{"formula": "ZnGeP2", "sg": "I-42d", "xc": "r2SCAN+rVV10", "calculated band gap with spin-orbit coupling [eV]": 1.38, "expt.": "band gap 2.0 eV (single crystal, absorption edge and electroreflectance)"}
{"formula": "SnS", "sg": "No. 62", "xc": "dielectric-dependent hybrid r2SCAN", "calculated band gap with spin-orbit coupling [eV]": 1.31, "expt.": "band gap 1.05 eV (alpha-SnS, orthorhombic Pnma)"}